Simulation summary

compound  space group  system  theory  result  experiment
ErFeB₄  Pbam  -  r2SCAN  ΔHf -0.6 eV/atom  -
Mg₃PtAl₃Si₂  P-62m  -  r2SCAN  mean atomic volume 17 Å³/atom  -
lanthanum orthotellurate  P321  -  r2SCAN  Bader volume averaged over La sites 19.3 Å³; Bader volume averaged over Te sites 8.6 Å³; Bader volume averaged over O sites 15.4 Å³  -
Sr₂GdRuO₆  C2/m  -  r2SCAN  Ru–O nearest-neighbor distance 1.95 Å; Gd–O nearest-neighbor distance 2.25 Å; Sr–O nearest-neighbor distance 2.53 Å  -
C₁₈H₈N₅S₂  P2₁/m  -  r²SCAN+rVV10  imaginary part of the interband dielectric function at 0.5 eV 1.8; imaginary part of the interband dielectric function at 0.75 eV 1.5; imaginary part of the interband dielectric function at 1 eV 0.37; imaginary part of the interband dielectric function at 1.25 eV 4.9; imaginary part of the interband dielectric function at 1.5 eV 4.0; imaginary part of the interband dielectric function at 2 eV 3.9  -
Cr₂Ni₉Ge  P4/mmm  -  r2SCAN  slope of ln(magnetic moment) vs. ln(volume) 2.49; incompressibility K 200 GPa  -
LiAgAl  P3m1  -  r2SCAN  C_abs/V of a small sphere in water (400–700 nm) 13 μm²/μm³; C_abs/V of a small sphere in water (700–1350 nm) 6.9 μm²/μm³  -
Sr₂CeZnS₅  Cmc2₁  -  r2SCAN  energy separation between the two highest valence bands 0.13 eV  -
ZrAuAl  F-43m  -  r²SCAN shifted to the HSE06 gap  refractive index extrapolated to infinite wavelength 4.39; high-frequency relative permittivity 19.3; n(589 nm) 5.45; direct absorption onset at α = 1 μm⁻¹ 0.87 eV; computed onset energy in excess of the band gap Eg 0.01 eV; direct absorption onset at α = 10 μm⁻¹ 1.31 eV  -
PdCuAg₂  P4/mmm  -  r2SCAN  C_abs/V of a small sphere in water (400–700 nm) 24 μm²/μm³; C_abs/V of a small sphere in water (700–1350 nm) 5.3 μm²/μm³  -
AuSn₄As₂  P-1  -  r²SCAN+rVV10  width of the hyperbolic region 0.00 eV; mean ε2 over 800–2500 nm (interband only, no Drude term) 53  -
EuCrOsO₆  P-31c  -  r2SCAN  saturation magnetization 1.13 T; degree of spin polarisation at the Fermi energy 100 %  -
CrFeRh  I4mm  -  r2SCAN  maximum local spin magnetic moment μ_spin within a sphere 3.12 μB  -
Zr₆IrZn  R-3  -  r2SCAN  electronic density of states at the Fermi level N(EF) 1.06 per eV per atom  -
FrFe(SeO₄)₂  R-3  -  r²SCAN+U shifted to the HSE06 gap  direct absorption onset at α = 1 μm⁻¹ 4.05 eV; computed onset energy in excess of the band gap Eg 0.05 eV; direct absorption onset at α = 10 μm⁻¹ 4.30 eV; α_direct at λ = 589 nm 0.00 per μm; photovoltaic efficiency limit of a 0.5 μm film from direct optical transitions 0.0 %  -
Rh2PtGa3  P-3m1  -  r2SCAN  net magnetization 0.1 μB per atom  -
KCrSn2Br8  P-1  -  HSE06  computed bandgap energy 2.4 eV  -
La₄PtTe₂Se  P2/m  -  r²SCAN+rVV10  electronic density of states N(EF) with SO coupling 0.63 per eV per atom  -
La₂PdSn₆  Amm2  119Sn Mössbauer spectrum  r2SCAN  average isomer shift relative to CaSnO₃ or SnO₂ 2.08 mm/s  -
C₁₂H₁₅Cl₃  P-1  -  r²SCAN+rVV10  electron effective mass me* (6° off the b-axis) 2.2 mₑ; me* (19° from [100]) 3.3 mₑ; electron effective mass along a direction 6° from the reciprocal axis c* 10 mₑ  -
NiPd2Zn5  I4/mmm  -  r2SCAN  plasma energy ħω_p 7.01 eV; root-mean-square Fermi velocity 8.34 ×10⁵ m/s; ρ0λ product 8.59 ×10⁻¹⁶ Ω m²; smallest principal plasma frequency 6.51 eV; ωp,max 7.25 eV; resistivity–mean free path product along the best axis 8.10 ×10⁻¹⁶ Ω m²  -
Sc8CP3S4  R-3m  -  r2SCAN  shear modulus G 77.2 GPa; elastic modulus 187 GPa; ν 0.21; density 3.50 g/cm^3; incompressibility K 108 GPa; elastic anisotropy index Aᵁ 0.18  -
Na4Y3CrS8  R-3m  -  r2SCAN  average chromium spin moment with its induced spin polarisation included 3 μB  -
Nb₃Te₄  C2/m  -  r2SCAN  slope of ln(magnetic moment) vs. ln(volume) 1.87; incompressibility K 68.0 GPa  Nb3Te4 (P63/m): bulk modulus = 70 GPa (synchrotron powder X-ray diffraction in a diamond anvil cell)
Pd₂CuSn₄  R-3m  -  r2SCAN  electronic density of states N(EF) with SO coupling 0.38 per eV per atom  -
SrCoAl₂  Cmcm  -  r2SCAN  C_abs/V of a small sphere in water (400–700 nm) 24 μm²/μm³; C_abs/V of a small sphere in water (700–1350 nm) 6.7 μm²/μm³  -
LaGaOSe₂  Pca2₁  -  r2SCAN  Ga 4p electron count per atom (filled states) 1.4; Ga 4p-band center vs. VBM (occupied states) -3.71 eV; O 2p electron count per atom (filled states) 4.7; O 2p-band center vs. VBM (occupied states) -2.43 eV; Se 4p electron count per atom (filled states) 4.5; Se 4p-band center vs. VBM (occupied states) -2.14 eV  -
gold  R-3m  -  r2SCAN  reflectance at 450 nm 42 %; reflectance at 550 nm 47 %; reflectance at 633 nm 92 %; reflectance at 650 nm 94 %  -
TaNb₄V  P-3m1  -  r2SCAN  saturation magnetization 0.17 T; degree of spin polarisation at the Fermi energy 0.0 %  -
germanium(II) bromide  Cmce  -  r²SCAN+rVV10  m*e (∥ layers) 0.29 mₑ; electron DOS mass mde 0.50 mₑ; conduction-band effective DOS at 300 K 8.9e+18 cm^-3; gap to the next-higher conduction band 0.06 eV; effective mass of a hole (m*h) 1.1 mₑ; in-plane hole mass 1.1 mₑ  -
UFe4Al8  I4/mmm  -  r2SCAN  magnetic moment at the U site 2.15 μB  ordered moment = 0.47 μB (single crystal, for U, polarized neutron diffraction in a magnetic field)
NaSb2  C2/m  -  HSE06  computed bandgap energy 0.3 eV  -